spinel LiZnNbO4: theory against experiment

### Lattice constant c
| source | value | notes |
|---|---|---|
| DFT (PBEsol) | 8.348 Å | calculated |
| lab | 8.399 Å | diffraction |
| lab | 8.382 Å | 293 K, diffraction |

### Lattice constant a
| source | value | notes |
|---|---|---|
| DFT (PBEsol) | 6.063 Å | calculated |
| lab | 6.082 Å | spinel |
| lab | 6.082 Å | 293 K, diffraction |

### Volume
| source | value | notes |
|---|---|---|
| SevenNet-0 (machine-learned potential) | 11.58 Å³/atom | calculated |
| r2SCAN meta-GGA | 11.01 Å³/atom | calculated |
| DFT (PBEsol) | 10.96 Å³/atom | calculated |
| PET-OMAD-S (machine-learned potential) | 10.98 Å³/atom | calculated |
| lab | 11.09 Å³/atom | diffraction |
| lab | 11.07 Å³/atom | 293 K, diffraction |